Computed values

* Fe2CoNiAs8 (P-1): r²SCAN incompressibility 129 GPa
* TiVO4(OH) (Cc): r2SCAN+U+rVV10 incompressibility 49 GPa
* Ba2Y2O5 (Pnma): r²SCAN incompressibility 89 GPa
* Ta2N3 (Ia-3): r²SCAN incompressibility 288 GPa [measured: Ta2N3 (Pnma): bulk modulus 319 GPa (powder, experimental bulk modulus from cited work)]
* YZr2CN2 (P4/nmm): r²SCAN incompressibility 213 GPa
* Li2Ca6YMg2Co4MnSi8O32 (P1): r²SCAN incompressibility 111 GPa
* Hf2ZrO5S (P2_1/c): r2SCAN+rVV10 incompressibility 171 GPa
* Sr3(AsO4)2 (R-3m): r2SCAN+rVV10 incompressibility 97 GPa
* LiBiZn7Sn3O16 (P2): r²SCAN incompressibility 149 GPa
* BaSrSn2S4 (Pc): r2SCAN+rVV10 incompressibility 36 GPa
* Mg15Te4Se11 (P2_1): r²SCAN incompressibility 46 GPa
* BaFe2Co (Cmcm): r²SCAN incompressibility 36 GPa
* ordered W0.5Mo0.5O3 (P2_1/c): r2SCAN+U incompressibility 39 GPa
* Sr2BiI (I4_1/amd): r2SCAN+rVV10 incompressibility 26 GPa
* Sn2SeS (P21/m): r2SCAN+rVV10 incompressibility 32 GPa
* Cd3I5 (C2/m): r2SCAN+rVV10 incompressibility 16 GPa
* Zr2CTe (P63/mmc): r²SCAN incompressibility 142 GPa
* Mg2BN2F (P-6m2): r2SCAN+rVV10 incompressibility 93 GPa
* Hg4Hf5N4 (P-6m2): r²SCAN incompressibility 127 GPa
* ordered Mg0.5Zn0.5Te (P-4m2): r2SCAN+rVV10 incompressibility 45 GPa
* SbB4As3O16 (P-4): r²SCAN incompressibility 54 GPa
* K2NiCu4F2 (P4/nmm): r²SCAN incompressibility 37 GPa
* SrCeO3 (Pnma): GGA-PBEsol incompressibility 122 GPa [measured: bulk modulus 110 GPa (GdFeO3-type perovskite, isothermal, from high-pressure compression)]
* TmMg2SbN4 (P2/c): r2SCAN+rVV10 incompressibility 177 GPa
* Rb2AgFeF6 (Fm-3m): r2SCAN+U incompressibility 55 GPa
* YHf2Zr10C8O8 (C2/m): r²SCAN incompressibility 139 GPa
* RaSmCdPSe2 (Pnma): r2SCAN+rVV10 incompressibility 49 GPa
* TlGa15As16 (I-43m): r²SCAN incompressibility 70 GPa
* Sr4BeSb2Te2 (P4_2/mmc): r2SCAN+rVV10 incompressibility 38 GPa
* ordered Hg0.5Zn0.5Se (I-42d): r2SCAN+rVV10 incompressibility 60 GPa
* NiMnAl4O9 (Cc): r2SCAN+U incompressibility 241 GPa
* tetragonal spinel Zn2GeO4: r2SCAN+rVV10 incompressibility 192 GPa [measured: Zn2GeO4 (R-3): bulk modulus 117.8 GPa (powder, 295 K, synchrotron X-ray diffraction in a diamond anvil cell)]